RbCa4AsO3 (P-6m2, #187), -0.8% uniaxial deformation along [0001] by PBE -> cell length a 7.435 angstrom, c 4.678 angstrom, crystal density 2.734 g/cm³, average nearest-neighbour interatomic distance 2.398 angstrom, smallest first-neighbour distance of oxygen 2.194 angstrom, distance from O to its farthest first-shell neighbor 2.243 angstrom
Ag2InN2I (I-4m2), +0.5% biaxial strain in the (001) plane by PBEsol -> cell length a 4.278 angstrom, c 11.36 angstrom, crystal density 7.757 g/cm³, average nearest-neighbour interatomic distance 2.348 angstrom, smallest first-neighbour distance of iodine 3.025 angstrom, distance from I to its farthest first-shell neighbor 3.025 angstrom
MgNd (P4/mmm, #123) by PBEsol -> cell length a 3.829 angstrom, c 3.918 angstrom, crystal density 4.872 g/cm³, average nearest-neighbour interatomic distance 3.342 angstrom, smallest first-neighbour distance of magnesium 3.342 angstrom, distance from Mg to its farthest first-shell neighbor 3.342 angstrom
HfNbSn2S8 (Cm, #8) by PBE+D3(BJ) -> cell length a 23.60 angstrom, lattice constant b 3.572 angstrom, c 6.410 angstrom, crystal density 4.877 g/cm³, average nearest-neighbour interatomic distance 2.510 angstrom, lattice angle β of the conventional cell 105.4 °
Fe3Co3Si2 (R3m, #160), under biaxial strain of -3% in the (0001) plane by PBEsol -> cell length a 3.815 angstrom, c 19.70 angstrom, crystal density 8.032 g/cm³, average nearest-neighbour interatomic distance 2.343 angstrom, smallest first-neighbour distance of silicon 2.334 angstrom, distance from Si to its farthest first-shell neighbor 2.488 angstrom
rutile HfO2, +3% uniaxial deformation along [110] by PBEsol -> cell length a 4.888 angstrom, c 3.169 angstrom, crystal density 9.237 g/cm³, average nearest-neighbour interatomic distance 2.078 angstrom, smallest first-neighbour distance of hafnium 2.068 angstrom, distance from Hf to its farthest first-shell neighbor 2.134 angstrom; vs expt.: unstrained HfO2 (tetragonal, P42/nmc): density = 10.01 g/cm³ (theoretical density)
ZrTi3O8 (Cmmm) by PBEsol -> cell length a 6.553 angstrom, lattice constant b 6.609 angstrom, c 6.045 angstrom, crystal density 4.603 g/cm³, average nearest-neighbour interatomic distance 1.959 angstrom
WMo2 (C2/m, #12), under biaxial strain of -2% in the (001) plane by PBEsol -> cell length a 9.223 angstrom, lattice constant b 4.351 angstrom, c 5.460 angstrom, crystal density 13.78 g/cm³, average nearest-neighbour interatomic distance 2.662 angstrom, smallest first-neighbour distance of tungsten 2.661 angstrom
Fe2Co3Pt (Cmmm, #65), under biaxial strain of -1.6% in the (100) plane by PBEsol -> cell length a 4.148 angstrom, lattice constant b 11.97 angstrom, c 2.758 angstrom, crystal density 11.73 g/cm³, average nearest-neighbour interatomic distance 2.376 angstrom, smallest first-neighbour distance of platinum 2.491 angstrom
In2PAs (P-4m2, #115), under biaxial strain of -1.5% in the (001) plane by PBE -> cell length a 4.227 angstrom, c 6.168 angstrom, crystal density 5.055 g/cm³, average nearest-neighbour interatomic distance 2.601 angstrom, smallest first-neighbour distance of indium 2.586 angstrom, distance from In to its farthest first-shell neighbor 2.648 angstrom
Hf3Ti2N5 (C2/m, #12), under biaxial strain of -0.75% in the (100) plane by PBE -> cell length a 10.46 angstrom, lattice constant b 3.126 angstrom, c 7.639 angstrom, crystal density 10.69 g/cm³, average nearest-neighbour interatomic distance 2.178 angstrom, smallest first-neighbour distance of hafnium 2.195 angstrom
LaScIn6 (P4/mmm, #123), under biaxial strain of +1.2% in the (001) plane by PBEsol -> cell length a 4.655 angstrom, c 9.033 angstrom, crystal density 7.405 g/cm³, average nearest-neighbour interatomic distance 3.191 angstrom, smallest first-neighbour distance of indium 3.157 angstrom, distance from In to its farthest first-shell neighbor 3.331 angstrom
BaPbTi2O6 (Pmm2, #25), +2% uniaxial deformation along [001] by PBEsol -> cell length a 3.912 angstrom, lattice constant b 7.812 angstrom, c 4.185 angstrom, crystal density 6.962 g/cm³, average nearest-neighbour interatomic distance 2.030 angstrom, smallest first-neighbour distance of lead 2.497 angstrom
Ba2RuSnO6 (P4/mmm) by PBEsol -> cell length a 4.012 angstrom, c 8.235 angstrom, crystal density 7.398 g/cm³, average nearest-neighbour interatomic distance 2.174 angstrom
CoNiGeSi (Pm), +2% biaxial strain in the (001) plane by LDA -> cell length a 5.298 angstrom, lattice constant b 3.268 angstrom, c 11.30 angstrom, crystal density 7.412 g/cm³, average nearest-neighbour interatomic distance 2.277 angstrom, smallest first-neighbour distance of nickel 2.245 angstrom
Rb4ZrSe4 (P-43m) by PBEsol -> cell length a 6.925 angstrom, crystal density 3.746 g/cm³, average nearest-neighbour interatomic distance 2.944 angstrom, smallest first-neighbour distance of zirconium 2.527 angstrom, distance from Zr to its farthest first-shell neighbor 2.527 angstrom
rhombohedral perovskite LaGaO3, under biaxial strain of -1.5% in the (0001) plane by PBEsol -> cell length a 5.443 angstrom, c 13.42 angstrom, crystal density 7.427 g/cm³, average nearest-neighbour interatomic distance 2.043 angstrom, smallest first-neighbour distance of lanthanum 2.384 angstrom, distance from La to its farthest first-shell neighbor 2.384 angstrom; vs expt.: unstrained LaGaO3 (high-temperature, LaAlO3 type, R-3c): a = 5.579, c = 13.54 Å (high-temperature phase, hexagonal axes); unstrained LaGaO3 (perovskite, Pnma): density = 7.208 g/cm³ (from unit-cell volume)
Sn2AlBiO6 (Fm-3m, #225), external pressure of 6 GPa by r²SCAN -> cell length a 7.866 angstrom, crystal density 7.771 g/cm³, average nearest-neighbour interatomic distance 2.076 angstrom, ⟨dNN⟩ (Sn site, 12-fold coordination) 2.782 angstrom
Hf5C3Si2 (C2/m), at 3 GPa by LDA -> cell length a 5.567 angstrom, lattice constant b 3.215 angstrom, c 15.83 angstrom, crystal density 11.62 g/cm³, average nearest-neighbour interatomic distance 2.332 angstrom, Hf-site bond distance averaged over the first neighbor shell 2.245 angstrom
10H-ZnS (P63mc), +1% biaxial strain in the (0001) plane by PBEsol -> cell length a 3.825 angstrom, c 30.76 angstrom, crystal density 4.151 g/cm³, average nearest-neighbour interatomic distance 2.325 angstrom, smallest first-neighbour distance of zinc 2.323 angstrom, distance from Zn to its farthest first-shell neighbor 2.334 angstrom; vs expt.: unstrained ZnS (phase not stated): density = 4.11 g/cm³; unstrained ZnS (wurtzite 10H, P63mc): a = 3.824, c = 31.2 Å
Cs2Pb2Cl5Br (Cmmm, #65) by PBEsol -> cell length a 11.26 angstrom, lattice constant b 11.57 angstrom, c 5.597 angstrom, crystal density 4.269 g/cm³, average nearest-neighbour interatomic distance 2.987 angstrom, smallest first-neighbour distance of chlorine 2.816 angstrom
Cd3GeS4 (R3m, #160) by r²SCAN -> cell length a 7.718 angstrom, c 9.563 angstrom, crystal density 5.433 g/cm³, average nearest-neighbour interatomic distance 2.565 angstrom
Co15Al4 (P4/mmm, #123), under biaxial strain of -2% in the (001) plane by PBEsol -> cell length a 3.475 angstrom, c 17.58 angstrom, crystal density 7.761 g/cm³, average nearest-neighbour interatomic distance 2.420 angstrom, smallest first-neighbour distance of aluminum 2.457 angstrom, distance from Al to its farthest first-shell neighbor 2.524 angstrom
LiBaB3S6 (Cc, #9), under biaxial strain of +1% in the (001) plane by PBE -> cell length a 15.36 angstrom, lattice constant b 8.992 angstrom, c 8.459 angstrom, crystal density 2.385 g/cm³, average nearest-neighbour interatomic distance 1.992 angstrom, smallest first-neighbour distance of boron 1.783 angstrom; vs expt.: LiBaB3S6 (Cc): a = 15.116, b = 8.824, c = 8.179 Å (diffraction, on the paper's own axes)